Calculated properties

With r2SCAN+rVV10, we obtain for Nb2CSe2 in R-3m, no. 166 a bulk modulus of 68 GPa.
With r2SCAN meta-GGA, we obtain for RhNiCoCr in Pmmm, no. 47 a bulk modulus of 183 GPa.
Calculations on Ir4FeTi5 in P4/mmm, no. 123 with r2SCAN meta-GGA yield a bulk modulus of 212 GPa.
Calculations on CuCoHfSc in F-43m, no. 216 with r2SCAN meta-GGA yield a bulk modulus of 121 GPa.
With r2SCAN meta-GGA, we obtain for Pt2FeAl in I4/mmm a bulk modulus of 213 GPa.
With r2SCAN meta-GGA, we obtain for Pt2SmSi2 in P4/nmm, no. 129 a bulk modulus of 165 GPa.
Calculations on orthorhombic NiGe in Pnma, no. 62 with r2SCAN meta-GGA yield a bulk modulus of 149 GPa.
With r2SCAN meta-GGA, we obtain for GaAu4Cu5 in P-1, no. 2 a bulk modulus of 151 GPa.
With r2SCAN meta-GGA, we obtain for Rh4InSe8 in F-43m, no. 216 a bulk modulus of 65 GPa.
With r2SCAN+U, we obtain for Ba2NdMoO6 in P-1 a bulk modulus of 135 GPa.
With r2SCAN meta-GGA, we obtain for CuBiSrS3 in Pnma, no. 62 a bulk modulus of 52 GPa.
With r2SCAN meta-GGA, we obtain for Al2ZnY2 in C2/m, no. 12 a bulk modulus of 72 GPa.
With r2SCAN+rVV10, we obtain for V2MoTe6 in C2/m a bulk modulus of 33 GPa.
With r2SCAN meta-GGA, we obtain for Pd7Cu in Fm-3m a bulk modulus of 180 GPa.
Measurements on Ti3AlC (Pm-3m) find a bulk modulus of 140.4 GPa (powder). Calculations on Ti3AlC in Cmcm with r2SCAN meta-GGA yield a bulk modulus of 149 GPa.
With r2SCAN+rVV10, we obtain for half-Heusler BiPdLa a bulk modulus of 80 GPa.
Calculations on NiCs2F5 in P4/mmm, no. 123 with r2SCAN+U yield a bulk modulus of 26 GPa.
Calculations on C14H12F2MgO6 in P2_1/c, no. 14 with r2SCAN+rVV10 yield a bulk modulus of 18 GPa.
With r2SCAN meta-GGA, we obtain for AlAu4Y2Si3 in P-4m2, no. 115 a bulk modulus of 125 GPa.
With r2SCAN+U, we obtain for MnV3Sb2P6O24 in P1, no. 1 a bulk modulus of 55 GPa.
Calculations on CuPd2CaAs in P4/nmm, no. 129 with r2SCAN meta-GGA yield a bulk modulus of 101 GPa.
Calculations on Ga3Au4Sb3 in P3m1, no. 156 with r2SCAN meta-GGA yield a bulk modulus of 85 GPa.
Calculations on Sr2Pt4Zn3Al in P-4m2 with r2SCAN meta-GGA yield a bulk modulus of 102 GPa.
With r2SCAN meta-GGA, we obtain for CuZrGeSb in P4/nmm, no. 129 a bulk modulus of 106 GPa.
With r2SCAN meta-GGA, we obtain for SrCuAg in P-6m2 a bulk modulus of 47 GPa.
With r2SCAN meta-GGA, we obtain for Ga4Pd4Ba3 in I-43m, no. 217 a bulk modulus of 67 GPa.
Calculations on Zn4PtPdTi2 in P-4m2, no. 115 with r2SCAN meta-GGA yield a bulk modulus of 151 GPa.
With r2SCAN meta-GGA, we obtain for GaSr2Si in P2_1/m, no. 11 a bulk modulus of 40 GPa.
With r2SCAN meta-GGA, we obtain for Zr2AlSe in Cmcm a bulk modulus of 105 GPa.
Calculations on Au2Co3Ta2 in R-3m, no. 166 with r2SCAN meta-GGA yield a bulk modulus of 174 GPa.
With r2SCAN meta-GGA, we obtain for GdCu2 in Imma a bulk modulus of 84 GPa.
Calculations on RuGdGe in Pnma, no. 62 with r2SCAN meta-GGA yield a bulk modulus of 126 GPa.